Calculated properties

crystal  symmetry  case  theory  remark  result  experimental value
Ga₂AlAs₂Bi  I4̄m2, tetragonal  -  PET-MAD-S 1.6 (machine-learned potential)  -  elastic constant C44 48.33 GPa; Poisson's ratio (Hill average) 0.245; longitudinal speed of sound in a polycrystal 4.323 km/s; transverse speed of sound in a polycrystal 2.514 km/s; elastic Debye temperature 281.4 K  -
HfZrSi2O8  C222  -  RPBE  doubtful: it includes the strain energy of another functional's geometry  formation energy -2.6 eV/atom  -
HfZrGe₂O₈  I4̄, tetragonal  (100) biaxial strain, ε = +0.75%  SevenNet-l3i5 (machine-learned potential)  -  energy relative to the unstrained cell 1.220 meV/atom; mean in-plane stress, positive in tension 2.446 GPa  -
Sr₂CdAlBi₄  I4̄m2, tetragonal  (001) biaxial strain, ε = -3%  CHGNet 0.3.0 (machine-learned potential)  doubtful: it relaxed to a cell whose proportions differ from the given one's by over 8%  volume 31 Å³/atom  -
FeIn2  Fmmm  -  LDA (VWN)  -  calculated band gap 0.0 eV  -
TiMo3CN3  P3m1  -1.5% biaxial strain in the (11-20) plane  DFT-r2SCAN  -  volume 10 Å³/atom  -
TiSSe  -  two-dimensional (2D) nanosheet  RPBE  -  density of states within about 0.2 eV of the Fermi level 0.200 states/eV per atom  -
Ta5CrC6  Cmmm  -  DFT-PBE  -  volume 11 Å³/atom  -
PbSnO₃  P4mm, tetragonal  -  GW (G₀W₀@PBE)  -  calculated band gap 2.5 eV  PbSnO3 (Fd-3m): band gap = 2.8 eV (powder, UV-vis diffuse reflectance)
C14 TaMn₂  -  -  CHGNet 0.3.0 (machine-learned potential)  -  lowest optical phonon at the zone centre (negative if imaginary) 23.02 cm⁻¹  -
In2GaSb3Te9  -  sheet  DFT-PBE  doubtful  ionization energy 4.7 eV  -
WMoN₂  C2/m, monoclinic  -  MACE-MPA-0 (machine-learned potential)  -  lowest optical phonon at the zone centre (negative if imaginary) 114.2 cm⁻¹  -